{"compound": "Cd5Hg2S6Se", "space_group": "Imm2, #44", "system": "+1% uniaxial deformation along [100]", "method": "Stillinger-Weber (force field)", "V/N [Å³/atom]": 25}
{"compound": "S3Se3TiZr", "space_group": "Pm, #6", "method": "PET-OMAD-S+D3(BJ) (machine-learned potential)", "V/N [Å³/atom]": 19}
{"compound": "Rb2ZnBr4", "space_group": "I4/mmm", "method": "PET-MAD-S 1.6 (machine-learned potential)", "V/N [Å³/atom]": 33, "expt.": "Rb2ZnBr4 (Pna21): volume = 35.64 Å³/atom (diffraction)"}
{"compound": "Os2SiTi", "space_group": "Fm-3m, #225", "method": "GGA-PBEsol", "V/N [Å³/atom]": 13}
{"compound": "C2Lu4SbSn", "space_group": "P-6m2, #187", "method": "PET-OMAD-S (machine-learned potential)", "V/N [Å³/atom]": 20}
{"compound": "CoCu2InSn8", "space_group": "I4/mmm, #139", "method": "MACE-MPA-0 (machine-learned potential)", "V/N [Å³/atom]": 24}
{"compound": "ordered Sn0.2Si0.4Ge0.4", "space_group": "Cm, #8", "system": "pressure: 1 GPa", "method": "rev-vdW-DF2", "V/N [Å³/atom]": 24}
{"compound": "CsH2N", "space_group": "P21/m, #11", "method": "GGA-PBEsol", "V/N [Å³/atom]": 17}
{"compound": "AuZn4Zr", "space_group": "P6/mmm, #191", "system": "(11-20) in-plane biaxial strain of +1.6%", "method": "PET-MAD-S 1.6 (machine-learned potential)", "V/N [Å³/atom]": 16}
{"compound": "Ca2Pt2Sn", "space_group": "Immm, #71", "method": "PET-MAD-S 1.6 (machine-learned potential)", "V/N [Å³/atom]": 23}
{"compound": "SrAg2S2", "space_group": "I41/amd", "system": "-1% uniaxial strain along [110]", "method": "r2SCAN meta-GGA", "V/N [Å³/atom]": 24}
{"compound": "dolomite-type CdMgC2O6", "space_group": "R-3", "method": "r2SCAN+D4", "V/N [Å³/atom]": 10, "expt.": "volume = 10.30 Å³/atom (diffraction)"}
{"compound": "CaCuYZn", "space_group": "F-43m, #216", "method": "r2SCAN meta-GGA", "V/N [Å³/atom]": 22}
{"compound": "LaGd2Al3Te6", "space_group": "P1", "method": "r2SCAN meta-GGA", "V/N [Å³/atom]": 28}
{"compound": "CsPN2", "space_group": "Fd-3m", "method": "GAM", "V/N [Å³/atom]": 14}
{"compound": "Co2NbV", "space_group": "P4/mmm, #123", "method": "r2SCAN meta-GGA", "V/N [Å³/atom]": 13}
{"compound": "CsH2I4Rb", "space_group": "I422, #97", "method": "TPSSh", "V/N [Å³/atom]": 43}
{"compound": "RhCo3Pt2", "space_group": "P2/m", "method": "PET-OMat-S (machine-learned potential)", "V/N [Å³/atom]": 13}
{"compound": "Hf3O8Sn", "space_group": "I-42m, #121", "system": "(001) in-plane biaxial strain of +3.6%", "method": "mBEEF", "V/N [Å³/atom]": 12}
{"compound": "BLaPtRh2", "space_group": "P4/mmm, #123", "method": "HSE06 hybrid DFT", "V/N [Å³/atom]": 16}
{"compound": "lanthanum orthotantalate (LaTaO4)", "space_group": "C2/c, #15", "method": "r2SCAN meta-GGA", "V/N [Å³/atom]": 14, "expt.": "LaTaO4 (Cmc21): volume = 13.70 Å³/atom (diffraction)"}
{"compound": "As4Ca2Cs4MgZn", "space_group": "I-42m, #121", "method": "SOGGA", "V/N [Å³/atom]": 32}
{"compound": "HfPt2", "space_group": "Fmmm, #69", "method": "HSE06 hybrid DFT", "V/N [Å³/atom]": 17}
{"compound": "AlB4Mg", "space_group": "P6/mmm, #191", "system": "superlattice with 2/2 periodicity", "method": "DFT-LDA", "V/N [Å³/atom]": 9}